DFT results

DD-PBE0 gives Li2MgHgF6 (space group R3) a calculated direct gap E_g,dir of 7.822 eV. r²SCAN predicts that fluorite-type PtAl2 (space group Fm-3m) (+2.25% shear strain between [001] and [110]) has a DOS within ~0.2 eV of E_F of 0.378 states/eV per atom, a mean Fermi speed of 10.32 10⁵ m/s, a strain-induced change in total energy of 1.420 meV atom⁻¹ and a shear component of the stress tensor of 1.125 GPa. GGA-PBEsol predicts that Sr3La3AlGa2Si3 (space group C2, no. 5) has a DOS within ~0.4 eV of E_F of 0.684 states/eV per atom. DD-r²SCANH predicts that Ca2PbCl6 (space group C2/m) (on the lattice of Ca2PbBr6) has a calculated band-gap energy of 6.66 eV. PET-OMAD-S+D3(BJ) (machine-learned potential) predicts that GaAl2P2N (space group Imm2, no. 44) has a Debye temperature derived from elastic moduli of 515.7 K. HSE gives BaB2HfO6 (space group R-3) (+1% uniaxial strain along [11-20]) a c-axis lattice parameter of 17.08 Å, a mass density of 5.473 g cm⁻³, a mean nearest-neighbour (NN) spacing of 1.583 Å, a smallest first-neighbour distance of boron of 1.369 Å, a maximum first-shell bond length around boron of 1.371 Å and an avg. transverse strain ε_T of -0.379 %. MS2 gives LiYSe2 (space group P3m1, no. 156) a formation enthalpy of -1.81 eV per atom. DFT-LDA gives CdZn5SSe5 (space group Cm, no. 8) (+1.2% shear strain between [001] and [010]) a strain-induced change in total energy of 0.250 meV atom⁻¹ and a shear component of the stress tensor of 0.301 GPa. r²SCAN predicts that FePdPt2 (space group P4/mmm, no. 123) (-0.75% uniaxial strain along [110]) has an avg. transverse strain ε_T of 0.246 %. SevenNet-0 (machine-learned potential) predicts that AuAl3As2Se2 (space group P-4m2) has a formation enthalpy of -0.48 eV per atom. MGGAC predicts that K2TiTeO6 (space group Fm-3m) has a calculated direct gap E_g,dir of 2.345 eV. LDA+SOC predicts that MgCu2WO6 (space group R3, no. 146) has a net magnetic moment μ of 0.18 μB/atom. GGA-PBEsol predicts that ordered Ba3Sn0.5Ge1.5Pb (space group C2, no. 5) has a formation enthalpy of -0.64 eV per atom. TM predicts that Ni3AgN (space group Pm-3m) (-3% biaxial strain in the (001) plane) has a DOS within ~0.2 eV of E_F of 0.919 states/eV per atom, a DOS spin polarization near E_F of -16.60 %, a maximum local spin moment of 0.193 Bohr magnetons, a strain-induced change in total energy of 26.11 meV atom⁻¹ and a mean in-plane stress (negative in compression) of -13.52 GPa. optB88-vdW predicts that AuLiCuPSe4 (space group I-4, no. 82) has a maximum phonon frequency at Γ (simulation cell) of 391.9 cm^-1. rVV10 gives WHf2S5Te (space group P3m1, no. 156) a lowest optical phonon frequency at Γ (imaginary shown as negative) of 17.67 cm^-1. r²SCAN predicts that MoNi (space group P4/nmm, no. 129) (on the lattice of TaNi) has a lowest optical phonon frequency at Γ (imaginary shown as negative) of -141.1 cm^-1. GGA-PBEsol predicts that CaAg2Se2 (space group P-3m1, no. 164) has a C13 of 42.49 GPa, a C33 of 89.56 GPa, a C44 of 25.60 GPa, a ν_VRH of 0.324, a longitudinal sound velocity v_l (polycrystalline) of 3.876 km/s and an aggregate shear-wave velocity V_S of 1.977 km/s. r²SCAN predicts that BaBe2As2 (space group I4/mmm, no. 139) has a volume per atom of 19.8 Å³/atom. GGA-PBEsol gives ordered InP0.75As0.25 (space group R-3m, no. 166) a length of lattice vector a of 3.890 Å, a c-axis lattice parameter of 38.24 Å, a mass density of 6.234 g cm⁻³ and a mean nearest-neighbour (NN) spacing of 2.731 Å. HSE gives A15 V3Ir (space group Pm-3n, no. 223) (+3.6% biaxial strain in the (111) plane, other dimensions held) (remark: without LO-TO splitting) a highest optical phonon frequency at Γ of 292 cm^-1. PET-OMat-S (machine-learned potential) predicts that MgScZn (space group P-62m, no. 189) has a formation enthalpy of -0.22 eV per atom. MEAM (force field) predicts that platinum has a volume per atom of 15.0 Å³/atom. In experiments on Pt (Fm-3m), the volume is 15.08 Å³/atom (diffraction). r²SCAN predicts that ordered CdSe0.8Te0.2 (space group C2/m, no. 12) has a mass density of 6.942 g cm⁻³, a mean nearest-neighbour (NN) spacing of 2.794 Å, a length of lattice vector a of 13.57 Å, a unit-cell parameter b of 4.066 Å, a c-axis lattice parameter of 10.03 Å and a ∠(a, c) of the conventional cell of 119.6 °. HSE predicts that B-type yttrium oxide has a calculated band-gap energy of 5.61 eV. In experiments on Y2O3 (Ia-3), the band gap is 5.6 eV (approximate). MACE-MPA-0 (machine-learned potential) gives Y2SnN2 (space group I4/mmm, no. 139) (remark: doubtful: it relaxed to a cell whose proportions differ from the given one's by over 8%) an arithmetic mean of the Voigt and Reuss shear moduli of 25.55 GPa, an E_VRH of 67.45 GPa, a C11 of 242.7 GPa, a C12 of 48.32 GPa, a C13 of 39.62 GPa and a C33 of 38.36 GPa. HSE gives ZnAl2B6 (space group P6/mmm, no. 191) (on the lattice of MgAl2B6) a calculated band-gap energy of 0.00 eV. r²SCAN gives Ni6In5Sn (space group R32, no. 155) (+2.25% shear strain between [0001] and [1-100]) a DOS within ~0.4 eV of E_F of 0.505 states/eV per atom, a strain-induced change in total energy of 1.305 meV atom⁻¹ and a shear component of the stress tensor of 1.069 GPa. PET-OMat-S (machine-learned potential) predicts that ε-tantalum nitride (space group P-62m, no. 189) (+1.6% biaxial strain in the (0001) plane) has a strain-induced change in total energy of 11.60 meV atom⁻¹ and a mean in-plane stress (negative in compression) of 9.801 GPa. HSE predicts that B2 PdAl (space group Pm-3m, no. 221) (+1.2% biaxial strain in the (001) plane) (remark: doubtful: the k-mesh, or the interpolation on it, may be too coarse) has a volume per atom of 14.4 Å³/atom. GGA-PBEsol predicts that ordered In0.25Ga0.75P0.5Sb0.5 (space group R3m, no. 160) has a formation enthalpy of -0.13 eV per atom. GGA-PBEsol gives Ca2LaAgF8 (space group I4/mmm, no. 139) an incompressibility of 81 GPa.